Task: estimate the BEEF-vdW result for tetragonal Ni4Au3 intermetallic [I4/mmm] (remark: doubtful: it relaxed to a cell whose proportions differ from the given one's by over 8%).
Answer: cell volume per atom 14.3 Å³ per atom

Task: estimate the BLYP result for orthorhombic calcium magnesium oxide (Ca2MgO3) [Immm].
Answer: cell volume per atom 13.0 Å³ per atom

Task: estimate the DFT (r2SCAN) result for tetragonal cesium silver carbide (CsAgC2) [P42/mmc].
Answer: cell volume per atom 30.3 Å³ per atom

Q: What does hybrid DFT (HSE06) give for hexagonal AlC2GeMo4 [P-6m2]?
A: The cell volume per atom is 13.1 Å³ per atom.

Q: What does optB88-vdW give for cubic sodium phosphide (Na3P) [Pm-3m]?
A: The cell volume per atom is 41.7 Å³ per atom.
Measurements on Na3P (P63/mmc) find a volume of 23.32 Å³/atom (165 K, diffraction).

Q: What does DFT (r2SCAN) give for NaBiS2 [I41/amd]?
A: The cell volume per atom is 23.3 Å³ per atom.

Q: What does hybrid DFT (HSE06) give for tetragonal La2Ir3CuTl4 intermetallic [P-4m2]?
A: The cell volume per atom is 22.8 Å³ per atom.

Task: estimate the rev-vdW-DF2 result for monoclinic Cu2O3SeV [Cm].
Answer: cell volume per atom 15.1 Å³ per atom

Q: What does DFT (PBEsol) give for tetragonal Nb2Sb4Sn4TaV [I4mm]?
A: The cell volume per atom is 21.0 Å³ per atom.

Task: estimate the r2SCAN+D3(BJ) result for monoclinic S4Sc4SeTe [C2/m].
Answer: cell volume per atom 23.4 Å³ per atom

Q: What does DFT (PBEsol) give for AgGaSe2 [R-3m]?
A: The cell volume per atom is 23.4 Å³ per atom.
Experimentally, AgGaSe2 (I-42d) has a volume of 24.26 Å³/atom (diffraction).

Q: What does PET-MAD-S 1.6 (machine-learned potential) give for tetragonal ScTaRuIn intermetallic [P4mm]?
A: The cell volume per atom is 18.8 Å³ per atom.

Task: estimate the hybrid DFT (HSE06) result for Y3RuZn3Ge2 [P-62m].
Answer: cell volume per atom 19.6 Å³ per atom

Q: What does SevenNet-0 (machine-learned potential) give for Ag4Cu3Al [I4/mmm] (+1.2% uniaxial strain along [001])?
A: The cell volume per atom is 15.4 Å³ per atom.

Task: estimate the MACE-MPA-0 (machine-learned potential) result for orthorhombic RuFeNi4 intermetallic [Pmmm].
Answer: cell volume per atom 11.7 Å³ per atom

Task: estimate the hybrid DFT (HSE06) result for rhombohedral Cd2SSe4Zn3 [R3m].
Answer: cell volume per atom 24.7 Å³ per atom

Q: What does DFT (PBEsol) give for orthorhombic As2GeS2Te2 [Pmm2]?
A: The cell volume per atom is 24.4 Å³ per atom.

Task: estimate the DFT (r2SCAN) result for MgCd3SSe3 [P3m1] (-4.5% biaxial strain in the (0001) plane).
Answer: cell volume per atom 25.9 Å³ per atom

Task: estimate the HSE06+D3 result for monoclinic C2H6Cl2SO [P21].
Answer: cell volume per atom 13.5 Å³ per atom

Task: estimate the BLYP result for Rb3MnH6 [Fm-3m].
Answer: cell volume per atom 17.8 Å³ per atom

Task: estimate the HISS result for tetragonal Cu3Ag intermetallic [I4/mmm].
Answer: cell volume per atom 13.5 Å³ per atom

Q: What does r2SCAN+D3(BJ) give for orthorhombic C4H6N2S2Ge [Pmmn]?
A: The cell volume per atom is 13.1 Å³ per atom.

Task: estimate the DFT (PBEsol) result for Au3Cu [Pm-3m] (+1% biaxial strain in the (111) plane).
Answer: cell volume per atom 16.0 Å³ per atom
When unstrained Au3Cu (Pm-3m) is measured, the volume is 17.07 Å³/atom (diffraction).

Q: What does DFT (PBEsol) give for monoclinic magnesium indium germanide (Mg4In4Ge) [Cm]?
A: The cell volume per atom is 22.2 Å³ per atom.